Within r2SCAN+rVV10, Cs6I3Cl2F (C2/m) is found to have a volume of 44.6 A^3/atom. Ni3P4RhY2 (P-4m2) was studied in r²SCAN, where its volume equals 14.6 A^3/atom. Bi2CdS4 (C2/m) was studied in r2SCAN+rVV10, where its volume equals 24.4 A^3/atom. AmCs4O5 (I4) was studied in r²SCAN, where its volume equals 23.8 A^3/atom. CsN2F (C2/m) was studied in r2SCAN+rVV10, where its volume equals 23.8 A^3/atom. Within r2SCAN+rVV10, C14H16 (P-1) is found to have a volume of 8.1 A^3/atom. Experimentally, it has a volume of 8.80 Å³/atom (293 K, diffraction). Th2Cu (I4/mcm) was studied in r²SCAN, where its volume equals 25.5 A^3/atom. Experimentally, it has a volume of 26.00 Å³/atom (diffraction). Within r²SCAN, RhY3Zn (Fmmm) is found to have a volume of 23.8 A^3/atom. Within r²SCAN, NiPd2Pt5 (I4/mmm) is found to have a volume of 14.7 A^3/atom. CaPd4 (I4/m) was studied in r²SCAN, where its volume equals 16.7 A^3/atom. Within r²SCAN, Ca8IrPd2 (Cm) is found to have a volume of 30.5 A^3/atom. Ca4N2Sn3Sr3 (Cmmm) was studied in r²SCAN, where its volume equals 26.1 A^3/atom. Within r²SCAN, AsPd8S2 (C2/m) is found to have a volume of 15.2 A^3/atom. Within r²SCAN, Cs2TeO4 (cesium tellurate) (Pnma) is found to have a volume of 23.9 A^3/atom. Na2PSSe2 (C2/m) was studied in r2SCAN+rVV10, where its volume equals 24.4 A^3/atom. AlNpO6Rh (P42nm) was studied in r²SCAN, where its volume equals 11.1 A^3/atom. Within r2SCAN+U, NaCu2SnF8 (Cmmm) is found to have a volume of 13.3 A^3/atom. Within r²SCAN, Al3RhSc3Si2 (P-62m) is found to have a volume of 17.0 A^3/atom. Within r²SCAN, Ra2YReO6 (Fm-3m) is found to have a volume of 15.2 A^3/atom. Al8Sc3Y (R3m) was studied in r²SCAN, where its volume equals 18.6 A^3/atom. Within r2SCAN+rVV10, Fr2Ag2ZrSe4 (C222) is found to have a volume of 32.0 A^3/atom. Within r2SCAN+rVV10, H8IN4P (P4/nbm) is found to have a volume of 12.0 A^3/atom. In experiments on it, the volume is 12.34 Å³/atom (diffraction). Within r²SCAN, EuSnYb (P63/mmc) is found to have a volume of 30.1 A^3/atom. Rh2SiZn (Fm-3m) was studied in r²SCAN, where its volume equals 12.8 A^3/atom. RuZn7 (Fm-3m) was studied in r²SCAN, where its volume equals 13.7 A^3/atom. Within r²SCAN, GeInO6Sb (P42nm) is found to have a volume of 11.2 A^3/atom. Ag8GeTe6 (P1) was studied in r2SCAN+rVV10, where its volume equals 25.9 A^3/atom. Within r²SCAN, BaPt4Al4 (I4/m) is found to have a volume of 19.8 A^3/atom. Within r²SCAN, AgC3NO4 (Pbca) is found to have a volume of 11.3 A^3/atom. Measurements on it find a volume of 11.30 Å³/atom (293 K, diffraction). Within r²SCAN, CaMnSn (P4/nmm) is found to have a volume of 25.1 A^3/atom. Experiment gives CaMnSn (P4/nmm) a volume of 25.16 Å³/atom (diffraction). Within r2SCAN+rVV10, Co2TaTe2 (Pnma) is found to have a volume of 19.8 A^3/atom. Ca3In3NiSi2 (P-62m) was studied in r²SCAN, where its volume equals 21.9 A^3/atom.